Calculations on Rb2Cr3F9 (rubidium chromium fluoride) (space group #1) with r2SCAN+U yield an E_form of -2.92 eV/atom.
With HSE06, we obtain for YCu3Se3 (yttrium copper selenide) (space group #148) an E_form of -0.96 eV/atom.
With r²SCAN, we obtain for AgRuF4 (silver ruthenium fluoride) (space group #14) (remark: the magnetic order is undecided) a max. atomic moment of 0.63 μ_B, a J_s of 0.14 T and a lowest energy among non-FM spin configurations, referenced to FM of 0.1 meV per magnetic atom.
With r²SCAN, we obtain for InTi2C MAX phase a G of 106 GPa and a Young's modulus E of 253 GPa.
Calculations on the (110) AuCu3-type Tl3La surface with r²SCAN yield an electron work function of 3.64 eV.
With r²SCAN, we obtain for CsBaInTe3 (cesium barium indium telluride) (space group #63) a V/N of 46.1 Å³/atom.
With r2SCAN+U, we obtain for CuCoF6 (space group C2) a max. atomic moment of 3.17 μ_B and a J_s of 0.82 T.
With rev-vdW-DF2, we obtain for tetragonal platinum(II) oxide a V/N of 13.0 Å³/atom. In experiments on PtO (P42/mmc), the volume is 12.34 Å³/atom (diffraction).
With r²SCAN, we obtain for BaLu2Si2 (barium lutetium silicide) (space group #164) an E_form of -0.51 eV/atom.
Calculations on KScTe2 (potassium scandium telluride) (space group #194) with HSE06 yield a theoretical direct gap E_g^dir of 2.27 eV.
Calculations on NaCl-type neptunium bismuthide with PBE yield a max. atomic moment of 3.79 μ_B, a J_s of 0.70 T, a magnitude of the spin polarization at the Fermi level of 98 % and a lowest energy among non-FM spin configurations, referenced to FM of 23.2 meV per magnetic atom. When it is measured, the ordered moment is 2.48 μB (for Np, neutron diffraction).
With r2SCAN+U, we obtain for TiF2 (titanium difluoride) (space group #162) an E_form of -3.25 eV/atom.
Calculations on Eu(OH)3 (europium hydroxide) (space group #11) with the free ion's multiplets yield a μ_eff (free f ion, 300 K) of 3.1 μ_B.
With LDA, we obtain for Pt2Si (diplatinum silicide) (space group #139) (compare: elements) a V_0 (LDA) of 15.01 Å³/atom and a LDA formation energy of -0.756 eV/atom. Measurements on it find a volume of 15.49 Å³/atom (diffraction) and a formation enthalpy of -190 kJ/mol (298.15 K, calorimetry).
Calculations on NaCa4As3 (space group P1) with r²SCAN yield a theoretical energy band gap of 1.18 eV.
With an optimally tuned hybrid (PBE-based), we obtain for BiBaO2Cl (space group #63) a short-range HFX fraction α_SR (tuned) of 20.5 % and a quadratic spread of the Wannier function used to tune the functional of 1.44 Å².
With HSE06, we obtain for KCdSb (potassium cadmium antimonide) (space group #129) a theoretical direct gap E_g^dir of 0.34 eV.
Calculations on CsLuHf2O6 (cesium lutetium hafnium oxide) (space group #2) with r2SCAN+rVV10 yield a calculated density of 7.34 g/cm³, a ΔE vs. competing phases of 42 meV/atom and a cohesion energy of 7.10 eV/atom.
With r²SCAN, we obtain for PtAu5In4 intermetallic (space group #156) (no spin) an E_form of -0.28 eV/atom.
Calculations on Mg2P3O6F7 (space group #155) with PBE yield an E_form of -2.67 eV/atom.
With G0W0@r2SCAN, we obtain for MoWSe2S2 (space group #187) a smallest direct energy gap from single-shot GW with r²SCAN orbitals and eigenvalues of 1.45 eV and a r2SCAN-based G0W0 direct–fundamental gap difference of 0.19 eV. Measurements on MoWSe2S2 (alloy, P63/mmc) find an optical gap of 1.74 eV (nanostructure, UV-Vis absorbance).
Calculations on Rh2CuSi (rhodium copper silicide) (space group #225) with r²SCAN yield a theoretical energy band gap of 0.00 eV.
Calculations on NbS2 (niobium disulfide) (space group #187) with r2SCAN+rVV10 yield a max. atomic moment of 0.43 μ_B, a J_s of 0.15 T, a magnitude of the spin polarization at the Fermi level of 68 % and a lowest energy among non-FM spin configurations, referenced to FM of 3 meV per magnetic atom.
With r²SCAN, we obtain for Ba2CeNbO6 (barium cerium niobate) (space group #12) an E_form of -3.31 eV/atom.